First-principles data

compound	space group	case	theory	result	lab value
hexagonal CaZnOS (calcium zinc oxysulfide)	P6_3mc, No. 186	(11-20)-oriented surface, 7.5 Å thick film	HSE06 hybrid DFT	calculated band gap 3.99 eV	bulk CaZnOS (P63mc): band gap 4.27 eV (powder, diffuse reflectance)
orthorhombic IrY4Te3	Cmmm, No. 65	Sc substitutional on Y (next to 2 Ir and 4 Te), substituted fraction x = 1/16	HSE06 hybrid DFT	substitutional energy 0.54 eV	-
TaFeCo4	F-43m	Sc substituting for Ta, 1 in 4	DFT (PBEsol)	substitutional energy -0.08 eV	-
tetragonal Sn6SiO8	I-4m2, No. 119	Pt substitutional on Sn, substituted fraction x = 1/12	r2SCAN meta-GGA	lattice constant c 9.592 Å; average distance from the dopant site to its 2 nearest neighbors 2.056 Å; change in average atomic volume -5.395 %	-